Calculated properties

Task: estimate the DFT-r2SCAN result for Ru3PtNi2 (P3m1).
Answer: average volume per atom 13.1 Å³ per atom

Q: What does MS0 give for GaAlPSb (Pmm2)?
A: The average volume per atom is 24.7 Å³ per atom.

In the lab, KNbO3 (Amm2) shows a volume of 12.94 Å³/atom (diffraction).
Q: What does DFT-r2SCAN give for orthorhombic perovskite KNbO<sub>3</sub>?
A: The average volume per atom is 13.0 Å³ per atom.

Task: estimate the DFT-r2SCAN result for AgCuHgSnTe<sub>4</sub> (I-4) (under 4 GPa pressure).
Answer: average volume per atom 29.8 Å³ per atom